Simulation summary

DFT (PBEsol) run on BiGaS3 (R3c), 0.5 GPa finished: elastic stiffness c44 = 6.05 GPa
DFT (r2SCAN) run on Ti4Ir7Co (C2/m) finished: average DOS within approximately ±0.4 eV of the Fermi level = 1.164 states/eV per atom
SevenNet-0 (machine-learned potential) run on PbHfO3 (Amm2) finished: E_form = -2.61 eV atom⁻¹
PET-OMat-S (machine-learned potential) run on Co3In2 (R-3m) finished: modulus of rigidity (Hill average) = 35.69 GPa, Young's modulus (Voigt–Reuss–Hill average) = 95.55 GPa, elastic stiffness c11 = 162.1 GPa, elastic stiffness c12 = 99.86 GPa, elastic stiffness c13 = 50.56 GPa, elastic stiffness c33 = 166.2 GPa
DFT (PBEsol) run on PdNi (P-3m1) finished: Drude ħω_p (ab-plane component) = 6.014 eV, c-axis unscreened plasma energy = 5.529 eV, direction-averaged ρλ = 5.717 10⁻¹⁶ Ω m², ρλ figure of merit for basal-plane transport = 5.324 10⁻¹⁶ Ω m², ρ_0λ along c = 6.707 10⁻¹⁶ Ω m², VRH Poisson's ratio = 0.368
DFT (PBEsol) run on ordered Hf0.5Ti0.5Se2 (I-4m2), 5 GPa finished: average DOS within approximately ±0.2 eV of the Fermi level = 0.329 states/eV per atom
PBE+D3(BJ) run on ordered AlSe0.5S0.5 (R3m) finished: V/N = 22.9 Å³ per atom
DFT (PBEsol) run on ordered W0.75Mo0.25O3 (P4mm), biaxial ε_∥ = -1.5%, (001) plane (remark: doubtful) finished: strain energy = 9.045 meV atom⁻¹
DFT (PBEsol) run on Y3Si6N11 (P4bm), +3% biaxial strain parallel to (001), zero out-of-plane strain finished: directionally averaged hole effective mass (harmonic mean) = 1.915 m₀, strain energy = 24.45 meV atom⁻¹, half-trace of the in-plane stress tensor (compression negative) = 10.67 GPa
DFT (PBEsol) run on Hg2ZnTe3 (C2), biaxial ε_∥ = +2%, (100) plane finished: first-shell Te bond distance (max.) = 3.137 Å, strain along the (100) plane normal = -1.640 %
PBE+D3(BJ) run on SnTiS4 (P3m1) finished: V/N = 20.6 Å³ per atom
SevenNet-l3i5 (machine-learned potential) run on ordered Sn0.2Si0.8C (P3m1) finished: B_0 = 199 GPa
LAK run on RbLaBi (I4/mmm) finished: average DOS within approximately ±0.2 eV of the Fermi level = 0.470 states/eV per atom
MACE-MPA-0 (machine-learned potential) run on PbSn (Pm-3m) finished: V/N = 29.6 Å³ per atom
PET-OMAD-S (machine-learned potential) run on hexagonal Laves phase TaCr2, biaxial ε_∥ = +1.2%, (11-20) plane finished: V/N = 13.5 Å³ per atom; vs experiment: unstrained TaCr2 (P63/mmc): volume = 14.11 Å³/atom (diffraction)
DFT (PBEsol) run on ordered CdS0.625Se0.375 (P3m1) finished: E_form = -0.61 eV atom⁻¹
DFT (PBE) run on MnFeNi6 (P4/mmm), biaxial ε_∥ = -0.8%, (001) plane finished: V/N = 11.2 Å³ per atom
DFT (LDA) run on MoS3, nanosheet, biaxial strain ε_∥ = -0.5% (remark: doubtful: the cell may not be fully relaxed) finished: VBM depth below vacuum = 6.26 eV
PBEsol+U run on YTiSi (P4/nmm) finished: V/N = 20.0 Å³ per atom
DFT (r2SCAN) run on Ir3CuAl12 (Pmm2), at 2.5 GPa finished: V/N = 15.0 Å³ per atom
PET-OMAD-S (machine-learned potential) run on YInAlN3 (P-3m1), 33% unlike-species pairs, P-3m1 ordering finished: V/N = 11.7 Å³ per atom
PBE+D3(BJ) run on BiSbSe2I2 (P21/m) finished: a-axis length = 8.625 Å, lattice parameter b = 4.159 Å, c-axis lattice parameter = 10.50 Å, ρ = 6.545 g/cc, average nearest-neighbor distance ⟨d_NN⟩ = 2.868 Å, β angle of the conventional unit cell = 90.13 deg
DFT (r2SCAN) run on ordered CdSe0.2Te0.8 (I4/mmm), 1 GPa finished: V/N = 26.8 Å³ per atom
HSEsol run on ordered In0.5Ga0.5N (P3m1), 4 GPa finished: theoretical smallest direct gap = 1.351 eV; vs experiment: In0.5Ga0.5N (alloy, wurtzite, P63mc): band gap = 1.75 eV (film, 295 K, optical absorption)
HSEsol run on HfSnS2Se2, nanosheet finished: theoretical smallest direct gap = 1.024 eV
B3LYP run on Zn3HgSTe3 (Pmm2) finished: theoretical band gap E_g = 1.74 eV
vdW-DF-C09 run on AsGaSe2Te (R3m) finished: average DOS within approximately ±0.2 eV of the Fermi level = 0.147 states/eV per atom
DFT (PBE) run on In2AlN3 (Cmc21) finished: V/N = 14.0 Å³ per atom
SevenNet-0 (machine-learned potential) run on Ba3CdTa2O9 (P-3m1), +0.75% biaxial strain in the (0001) plane finished: V/N = 15.2 Å³ per atom
DFT (LDA) run on IrCo (R-3m), +3.6% uniaxial deformation along [11-20], cell otherwise fixed finished: average DOS within approximately ±0.4 eV of the Fermi level = 1.329 states/eV per atom, highest spin magnetic moment among all atomic sites = 1.403 μB, σ (uniaxial, tension positive) = 19.27 GPa
PBE+D3(BJ) run on alpha-cristobalite GeO2 (P41212), +1.6% biaxial strain in the (110) plane finished: V/N = 14.6 Å³ per atom; vs experiment: unstrained GeO2 (P42/mnm): volume = 9.20 Å³/atom (diffraction)
DFT (PBEsol) run on LiCuSi (P-62m) finished: elastic stiffness c33 = 127.9 GPa, elastic stiffness c44 = 37.00 GPa, VRH Poisson's ratio = 0.315, polycrystalline longitudinal sound velocity = 5.817 km/s, polycrystalline shear wave velocity = 3.021 km/s, Debye temperature (elastic) = 420.7 K